PBE0 gives matlockite (PbFCl) (at 2 GPa) a theoretical band gap Eg of 5.24 eV. Measurements on PbFCl (P4/nmm) at ambient pressure find a band gap of 5.2 eV (single crystal, reflection spectroscopy).

LAK predicts that Pb3SSe2 (P-3m1) has a theoretical band gap Eg of 0.92 eV.

DFT (PBE) predicts that rock-salt TiN (Fm-3m) (+1.5% biaxial strain in the (001) plane) has a theoretical band gap Eg of 0.00 eV. In the lab, unstrained TiN (rock-salt (B1), Fm-3m) shows a band gap of 0 eV (a metal, no gap).

PBEsol0 gives PbTi2SiO8 (P3m1) (at 3 GPa) a theoretical band gap Eg of 4.32 eV.

r²SCANh predicts that KLaRu2O6 (Amm2) (+1.5% biaxial strain in the (001) plane) has a theoretical band gap Eg of 0.00 eV.

DFT (PBE) gives KAgBrI (R3m) a theoretical band gap Eg of 2.13 eV.

DFT (PBEsol) gives LaRu4P12 (Im-3) (+1% uniaxial strain along [001], other dimensions held) a theoretical band gap Eg of 0.00 eV. Measurements on unstrained LaRu4P12 (filled skutterudite, Im-3) find a band gap of 0 eV (a metal, no gap).

HSE06@PBE gives perovskite barium zirconium trisulfide (Pnma) (+3% biaxial strain in the (100) plane, other dimensions held) a theoretical band gap Eg of 1.81 eV. When unstrained BaZrS3 (Pnma) is measured, the band gap is 1.78 eV (powder, diffuse reflectance).

WC gives geikielite (magnesium metatitanate) (+2% biaxial strain in the (0001) plane, other dimensions held) a theoretical band gap Eg of 3.45 eV. Measurements on unstrained MgTiO3 (R-3) find a band gap of 3.7 eV (298 K).

DFT (PBE) predicts that Tl2TiF6 (P-3m1) has a theoretical band gap Eg of 4.16 eV.

DFT (PBEsol) predicts that Ti7C3N4 (R3m) (+1.5% biaxial strain in the (11-20) plane, other dimensions held) has a theoretical band gap Eg of 0.00 eV.

DFT (PBEsol) gives Ta2Nb2VMoN6 (P-6) (+1% uniaxial strain along [0001]) a theoretical band gap Eg of 0.00 eV.